Simulation summary

* ordered Na₀.₇₅Li₀.₂₅GaC [P-6m2, no. 187]: PET-OMAD-S (machine-learned potential) compression modulus 72 GPa
* Y2OsPt3Si4 [P-4m2]: DFT-HSE06 compression modulus 182 GPa
* YbAu₂ [P6/mmm, no. 191]: DFT-r2SCAN compression modulus 78 GPa
* LaTiNi₂Ge₂ [P-3m1, no. 164]: PET-OMat-S (machine-learned potential) compression modulus 105 GPa
* LaAsO₄ [I4₁/amd, no. 141]: DFT-HSE06 compression modulus 114 GPa
* C₆Br₆ [P2₁/c, no. 14]: PET-MAD-S 1.6+D3(BJ) (machine-learned potential) compression modulus 13 GPa [measured: bulk modulus = 9.1 GPa (experimental value quoted from Vaidya and Kennedy 1971)]
* Ag₅Cu₄ [I4/mmm, no. 139]: PET-OMat-S (machine-learned potential) compression modulus 102 GPa
* Zn₃STe₂ [C222, no. 21]: DFT-PBEsol compression modulus 64 GPa
* Cu3Au-type Mn₃Ge: DFT-PBEsol compression modulus 216 GPa [measured: Mn3Ge (hexagonal kagome, antiferromagnetic, P63/mmc): bulk modulus = 65.9 GPa (single crystal, 300 K, resonant ultrasound spectroscopy)]
* Ga₂SSeTe [Pm, no. 6]: PET-OMat-S+D3(BJ) (machine-learned potential) compression modulus 31 GPa
* K₂AcBiS₄ [P2/m, no. 10]: PET-MAD-S 1.6 (machine-learned potential) compression modulus 37 GPa
* CoCu3Al3 [R3m]: PET-OMat-S (machine-learned potential) compression modulus 120 GPa